DFT results

r2SCAN+D3(BJ) gives the Ga_Cd defect in Cd2ZnCl6 (space group No. 164) (dopant: Ga, 25%) a net spin magnetization integrated over the cell of 1 μ_B and a maximum local spin moment of 0.439 μ_B.
PBE predicts that the (010) surface of FeB-type YNi (space group Pnma) (4.1 Å film) has an average distance from each atom to its closest neighbor of 2.496 Å, an extent of the slab's atomic coordinates along the surface normal of 2.087 Å and a shortest interatomic distance d_min of 2.330 Å.
r2SCAN predicts that the V_Sb^{×} defect (site 1 of 3) in a sheet of BiSb3Se4Te2 (calculated in a cell of 20 atoms) (remark: doubtful) has an E_vac − EF of 5.9 eV.
PBE predicts that Pb3CSe (space group No. 156) has a density of states within about 0.2 eV of the Fermi energy of 0.387 states/eV per atom.
LDA predicts that Sn2GeC3Si4 (space group Cm) has a density of states within about 0.4 eV of the Fermi energy of 0.201 states/eV per atom.
SevenNet-0 (machine-learned potential) gives the Si_P defect in CaCuP (space group No. 194) (1-in-8 replacement) an energy of substitution of 1.5 eV.
PBE gives a (11-20) slab of europium digermanide (EuGe2) (space group No. 191) (film thickness 6.6 Å) a maximum local spin moment of 6.580 μ_B.
MACE-MPA-0+D3(BJ) (machine-learned potential) gives a free-standing 2D crystal of B6P5N (remark: doubtful: the cell and its end members may not have kept one structure) an alloy formation energy referenced to the corresponding BN and BP sheets of 200.5 meV atom⁻¹.
LAK predicts that TiZrGe2Si2 (space group No. 22) has a density of states within about 0.4 eV of the Fermi energy of 0.326 states/eV per atom.
r2SCAN predicts that the (110) surface of RuNiCu (space group I4mm) (9.1 Å film) has an E_vac − EF of 4.7 eV.
PBE predicts that a (001) slab of indium bismuthide (InBi) (space group No. 129) (film thickness 9.8 Å) has a calculated band gap of 0.0 eV.
PW91 predicts that a (10-10) slab of zinc(II) oxide (ZnO) (film thickness 11.2 Å) has an ionization potential of 5.8 eV. Measurements on the (10-10) surface of ZnO (P63mc) find an ionisation energy of 8 eV ((10-10) face).
r2SCAN predicts that the (110) surface of ScInN2 (space group P4/mmm) (6.8 Å film) (remark: doubtful: it includes the strain energy of another functional's geometry) has a specific surface energy of 1.1 J m-2.
HSE06 predicts that Pb4SnSeTe4 (space group No. 44) has a calculated band gap of 0.8 eV.
r2SCAN predicts that a CoFe(11-20) slab (space group No. 187) (film thickness 4.9 Å) (remark: doubtful) has an E_vac − EF of 4.5 eV.
LDA gives a Mg2CdHg2S5(100) slab (space group No. 119) (film thickness 6.1 Å) (remark: doubtful: the cells may differ in a second way, such as a distortion that only some of them made, so their differences needn't come from the stated change) a CBM depth below vacuum of 4.5 eV.
PBEsol+D3(BJ) gives Cd3F2Br2Cl2 (space group No. 69) (remark: doubtful: the cell and its end members may not have kept one structure) a mixing enthalpy with respect to I4/mmm Cd3F2Br4 and I4/mmm Cd3F2Cl4 of -1.834 meV atom⁻¹.
PBEsol+D3(BJ) gives a wurtzite indium(III) antimonide(10-10) slab (film thickness 16.1 Å) (remark: doubtful: it includes the strain energy of another functional's geometry) a specific surface energy of 0.6 J m-2.
HSE03 predicts that a free-standing 2D crystal of Ge4SSe3 has an ionization potential of 4.4 eV.
LDA gives the V_Zr^{×} defect in rock-salt zirconium monocarbide (space group No. 225) (32-atom supercell, C-rich conditions) (remark: doubtful: it includes the strain energy of another functional's geometry) a formation enthalpy of 7.8 eV.
PBE predicts that the (110) surface of K2Se3 (space group Cmc21) (12.0 Å film) (remark: doubtful: it includes the strain energy of another functional's geometry) has a specific surface energy of 0.1 J m-2.
r2SCAN gives Hf3Nb5N8 (space group No. 38) an a-axis length of 4.435 Å, a unit-cell parameter b of 6.333 Å, a c-axis length of 12.64 Å, a crystallographic density Dx of 10.40 g/cm3, an average distance from each atom to its closest neighbor of 2.182 Å and an average bond length from N to its 6 closest atoms of 2.236 Å.
PBE predicts that Sc2In2AlN5 (space group No. 160) has a calculated maximum gap around the Fermi energy of 1.801 eV and a calculated E_LUMO − E_HOMO of 1.801 eV.
PBEsol predicts that the N_i^{×} defect in Cs2CuF6 (space group No. 225) (calculated in a cell of 36 atoms) (remark: doubtful) has a density of states within about 0.4 eV of the Fermi energy of 0.415 states/eV per atom.